First-principles data

crystal & space group & experimental value & method & volume [Å³/atom] \\
\hline
cubic GaNiLi$_2$ & F-43m & - & r2SCAN meta-GGA & 12.4 \\
cubic Cu$_2$LiSi & Fm-3m & volume 12.04 Å³/atom (diffraction) & r2SCAN meta-GGA & 11.6 \\